First-principles data

| crystal | space group | system | functional | remark | result | measured |
|---|---|---|---|---|---|---|
| InTe | Fm-3m | - | r2SCAN+rVV10, from the optical spectrum | - | plasma frequency ω$_{p}$ of the free electrons 6.73 eV | - |
| Rh1 Te2 | R$\bar{3}$m | - | DFT-r2SCAN | - | mean atomic volume 26.4 Å³ per atom | Rh1 Te2 (Pa-3): volume = 22.27 Å³/atom (diffraction) |
| Eu2 Fe1 H6 | Fm$\bar{3}$m | - | DFT-r2SCAN | - | cutoff MFP giving half of the total lattice thermal conductivity at room temperature by the BTE with the r2SCAN meta-GGA 112.1 nm; four-phonon contribution to the total scattering rate of heat-carrying phonons at room temperature (BTE, r2SCAN) 7.0 % | - |
| BeCdAs4 | F222 | (010) surface | r2SCAN+rVV10 | - | γ$_{surf}$ 0.50 J/m2 | - |
| As10 Co9 Cs5 Cu1 | I$\bar{4}$ | - | DFT-r2SCAN | - | largest atomic magnetic moment 1.20 Bohr magnetons; volume magnetization μ$_{0M}$ 0.00 T; abs(P(E$_{F}$)) 0.00 %; energy gain of the FM state over the most stable alternative spin configuration -15 meV per magnetic atom | - |
| SrMn(CO3)2 | R32 | - | r2SCAN+U, with HSE06's ε∞ | - | maximum zone-center phonon frequency with LO-TO splitting 1563 1/cm | - |
| Ag2ZnSiTe4 | Pmn21 | - | DFT-r2SCAN | - | mean atomic volume 29.9 Å³ per atom | - |
| cubic SrHfO$_{3}$ | Pm$\bar{3}$m | - | PBE0 | - | calculated E$_{gap}$ 6.11 eV | band gap = 6.1 eV (cubic perovskite) |
| Cu1 O1 Tl1 | I$\bar{4}$m2 | temperature: 300 | Boltzmann equation in r2SCAN+U | - | average phonon linewidth-to-frequency ratio at room temperature from the Boltzmann transport equation with r2SCAN+U 9.30 % | - |
| DySF | P4/nmm | - | r2SCAN+rVV10 | 4f moments left out | net magnetic moment μ 0.00 μ_B/atom | - |
| B1 Co1 O3 | P$\bar{3}$1c | - | DFT-r2SCAN | - | aa component of the lattice thermal conductivity tensor at room temperature (BTE with r2SCAN force constants) 54.42 W/m·K; κ$_{L}$ along b at room temperature (r2SCAN, phonon BTE) 54.42 W/m·K; lattice contribution to the c-axis thermal conductivity at room temperature from Boltzmann transport theory at the r2SCAN level 46.72 W/m·K; cutoff MFP giving half of the total lattice thermal conductivity at room temperature by the BTE with the r2SCAN meta-GGA 108.6 nm; directionally averaged lattice thermal conductivity κ$_{l}$ at room temperature for a monoisotopic composition (Peierls–Boltzmann equation, r2SCAN) 52.18 W/m·K; four-phonon contribution to the total scattering rate of heat-carrying phonons at room temperature (BTE, r2SCAN) 1.8 % | - |
| C3 Cr1 Sc2 | P6$_{3}$/mmc | - | DFT-PBEsol | - | crystal density 4.51 g/cm³; E$_{hull}$ (compound itself excluded from the hull) 57 meV atom⁻¹; total DOS at the Fermi energy 0.31 per eV per atom | - |
| Ag1 K1 O14 Si4 Ta2 | P2$_{1}$ | - | DFT-r2SCAN | - | mean atomic volume 13.8 Å³ per atom | - |
| Bi1 Ca2 Mn1 Te4 | Imma | - | DFT-r2SCAN | - | crystal density 5.67 g/cm³; E$_{hull}$ (compound itself excluded from the hull) 124 meV atom⁻¹; cohesive energy (E$_{coh}$) 3.39 eV per atom; total DOS at the Fermi energy 0.22 per eV per atom | - |
| Bi1 Nd2 O2 | I4/mmm | - | r2SCAN+rVV10 | - | shear modulus 35 GPa; tensile modulus 91 GPa | - |
| B1 O4 V1 | C222$_{1}$ | - | DFT-r2SCAN | - | mean atomic volume 13.7 Å³ per atom | - |
| N1 O1 S2 Y3 | C2/m | - | DFT-r2SCAN | - | crystal density 4.41 g/cm³; E$_{hull}$ (compound itself excluded from the hull) 7 meV atom⁻¹; cohesive energy (E$_{coh}$) 6.39 eV per atom | - |
| ZrRh2Cd | Fm-3m | - | DFT-HSE06 | - | calculated E$_{gap}$ 0.00 eV | - |
| Bi1 Li1 Pd1 | P6$_{3}$/mmc | - | DFT-r2SCAN | - | crystal density 9.19 g/cm³; E$_{hull}$ (compound itself excluded from the hull) 21 meV atom⁻¹; cohesive energy (E$_{coh}$) 3.09 eV per atom; total DOS at the Fermi energy 0.33 per eV per atom | - |
| Bi6 O12 Pb1 | P$\bar{1}$ | - | DFT-r2SCAN | - | bulk modulus B 71 GPa | - |
| Cu3 Ga1 Zn2 | P3m1 | - | DFT-r2SCAN | - | ΔH$_{f}$ -0.11 eV per atom | - |
| S3 V1 | Pnnm | - | DFT-r2SCAN | - | bulk modulus B 50 GPa | - |
| stannite CZGS | - | - | DFT-r2SCAN | - | bulk modulus B 83 GPa | - |
| Al2 Ge1 O9 Ti2 | R$\bar{3}$c | - | DFT-r2SCAN | - | mean atomic volume 9.3 Å³ per atom | - |